When Pd3Ag [Pm-3m] is calculated with r²SCAN, the resistivity at 300 K is 5.6 μΩ cm. When BaZnSnSi2 [I-4m2] is calculated with r²SCAN, the resistivity at 300 K is 42.4 μΩ cm. When Ga2AlN2P [P3m1] is calculated with r²SCAN (remark: doubtful), the resistivity at 300 K is 36.6 μΩ cm. We ran r²SCAN on Ti4Zn [I4/mmm] and found that its resistivity at 300 K is 65.4 μΩ cm. When CaPdAgGa [R3m] (on the lattice of CaPdCuGa) is calculated with GGA-PBEsol, the resistivity at 300 K is 26.8 μΩ cm. When MnP-type nickel germanide (uniaxial strain ε = +1.5% along [010]) is calculated with GGA-PBEsol, the resistivity at 300 K is 10.2 μΩ cm. As measured, NiGe (Pnma) has a resistivity of 22 μΩ cm (film, 295 K). We ran GGA-PBEsol on ScHfIrCu [F-43m] and found that its resistivity at 300 K is 36.3 μΩ cm. We ran r²SCAN on W3MoC4 [P-6m2] and found that its resistivity at 300 K is 11.9 μΩ cm. We ran r²SCAN on MgLaPd2 [R-3m] and found that its resistivity at 300 K is 17.3 μΩ cm. We ran GGA-PBEsol on CaZnSi [P63/mmc] (remark: doubtful) and found that its resistivity at 300 K is 68.1 μΩ cm. When NbNi6Al [P-6m2] is calculated with GGA-PBEsol (remark: doubtful), the resistivity at 300 K is 42.7 μΩ cm. We ran GGA-PBEsol on Si7C [Amm2] ((010) biaxial strain, ε = -2%) (remark: doubtful) and found that its resistivity at 300 K is 54.0 μΩ cm. We ran r²SCAN on WRu2Ag [Ama2] and found that its resistivity at 300 K is 46.5 μΩ cm. We ran r²SCAN on LaScAuSi2 [I-4m2] and found that its resistivity at 300 K is 76.0 μΩ cm. We ran GGA-PBEsol on TiNbWCu [Pmmm] and found that its resistivity at 300 K is 20.2 μΩ cm. We ran r²SCAN on Zr4GeC2P [P-6m2] and found that its resistivity at 300 K is 34.8 μΩ cm.